{"formula": "tetragonal CsSrCl3(100) slab", "case": "11.6 Å thick film", "xc": "PBEsol+D4+SOC", "electron affinity [eV]": 2.04}
{"formula": "Sr4AuN2I", "sg": "R-3m", "case": "point defect Se_I, 1 of 4 replaced", "xc": "r2SCAN meta-GGA", "net spin moment of the cell [μB]": 1, "largest spin moment on one atom [μB]": 0.252}
{"formula": "MgTa2O6", "sg": "P42/mnm", "case": "point defect Zr_Ta, 1 of 8 replaced", "xc": "r2SCAN+D3(BJ)-ATM", "calculated widest gap near the Fermi level [eV]": 3.594, "calculated gap between filled and empty levels [eV]": 0.000, "lab value": "undoped MgTa2O6 (P42/mnm): band gap = 4.28 eV (absorption edge in optical transmission)"}
{"formula": "Cs4HCl2Br", "sg": "P2/m", "case": "point defect v_Cs⁰ (next to 1 Br, 3 Cl and 2 H), 32-atom simulation cell, with respect to the elemental phases", "xc": "DFT (PBEsol)", "formation energy [eV]": 3.09}
{"formula": "BaCaAl4O8", "sg": "Pm", "xc": "r2SCAN meta-GGA", "remark": "doubtful", "electron effective mass [electron masses]": 1.38}
{"formula": "YAsO", "sg": "Cm", "case": "point defect F_O, 1 of 10 replaced", "xc": "DFT (PBEsol)", "remark": "doubtful", "density of states within about 0.4 eV of the Fermi level [states/eV per atom]": 0.148}
{"formula": "SnSe5", "sg": "C2/m", "xc": "rVV10", "shear modulus (Hill average) [GPa]": 15.43, "Young's modulus (Hill average) [GPa]": 40.30, "Poisson's ratio (Hill average)": 0.306}
{"formula": "TiCoNi2Al2(010) slab", "sg": "Cmmm", "case": "6.2 Å thick film", "xc": "optPBE-vdW", "work function [eV]": 5.06}
{"formula": "CaMgNi2In4(010) slab", "sg": "Amm2", "case": "8.4 Å thick film", "xc": "r2SCAN+rVV10", "work function [eV]": 3.94}
{"formula": "Au2CuSn", "sg": "R3m", "case": "point defect Pd_Au (10-fold site), 1 of 16 replaced", "xc": "SOGGA", "remark": "doubtful: it includes the strain energy of another functional's geometry", "substitution energy [eV]": -0.50}
{"formula": "Pt3Cu", "sg": "R-3m", "case": "(11-20) surface, 4.1 Å film", "xc": "r2SCAN meta-GGA", "surface energy [J/m²]": 2.21}
{"formula": "TaNbC2", "sg": "P4/nmm", "case": "point defect Hf_Nb, 1 of 8 replaced", "xc": "r2SCAN meta-GGA", "lattice constant a [Å]": 3.170, "lattice constant c [Å]": 8.952, "mean distance from the doped site to its 6 nearest neighbours [Å]": 2.259, "change in volume per atom [%]": 0.605}
{"formula": "LiBaBi", "sg": "P4/nmm", "xc": "DFT (PBEsol)", "bulk modulus [GPa]": 30}
{"formula": "BaPt4Al4(001) slab", "sg": "I4/m", "case": "9.2 Å thick film", "xc": "BEEF-vdW", "calculated band gap [eV]": 0.00}
{"formula": "Sr2AuZn5", "sg": "P21/m", "case": "point defect Pd_Au, 1 of 4 replaced", "xc": "DFT (PBEsol)", "substitution energy [eV]": 0.24}
{"formula": "Pb2CdSnTe4", "sg": "R3m", "case": "neutral Pb vacancy (site 1 of 2), 32-atom cell", "xc": "vdW-DF3-opt1", "calculated widest gap near the Fermi level [eV]": 0.297, "calculated gap between filled and empty levels [eV]": 0.000}